compound & space group & case & functional & remark & result & measured \\
\hline
NbCrN & P4/nmm & - & MN12-SX & - & density of states within about 0.2 eV of the Fermi level 0.280 states/eV per atom & - \\
Mg$_{2}$ScTiIr$_{2}$Zn$_{2}$ & P-4m2 & - & SevenNet-0 (machine-learned potential) & - & formation energy -0.55 eV/atom & - \\
Cu3Se2 & R32 & - & PET-OMAD-S (machine-learned potential) & - & volume 16.1 Å³/atom & Cu3Se2 (P-421m): volume = 17.56 Å³/atom (diffraction) \\
Hf$_{3}$Pt & Cmcm & - & HSE06 & - & calculated band gap 0.00 eV & - \\
TiCoPtAl & Pmma & - & EAM (force field) & - & shear modulus (Hill average) 52.54 GPa; Young's modulus (Hill average) 142.5 GPa; Poisson's ratio (Hill average) 0.356; longitudinal speed of sound in a polycrystal 5.027 km/s; transverse speed of sound in a polycrystal 2.376 km/s; elastic Debye temperature 325.2 K & - \\
C$_{16}$H$_{24}$Cl$_{4}$CuN$_{2}$ & C2 & - & r2SCAN & doubtful: it includes the strain energy of another functional's geometry & formation energy -0.27 eV/atom & - \\
SrMnSeO$_{6}$ & P312 & - & ωB97X & - & largest spin moment on one atom 2.854 μB & - \\
SrCuSBr & P4/nmm & - & PBEsol & - & formation energy -1.23 eV/atom & - \\
Rb5AgO2Te & P4/mmm & - & MACE-MPA-0 (machine-learned potential) & without LO-TO splitting & highest zone-center phonon frequency 504 cm-1 & - \\
MgNi$_{2}$O$_{5}$ & Cmcm & in the ferromagnetic phase & HSE06 & - & calculated band gap 0.00 eV & - \\
Au$_{2}$ZnO$_{4}$ & I4$_{1}$/a & - & PBEsol & - & calculated band gap 1.23 eV & - \\
V6GaPt & Pm-3 & - & PBEsol & - & formation energy -0.35 eV/atom & - \\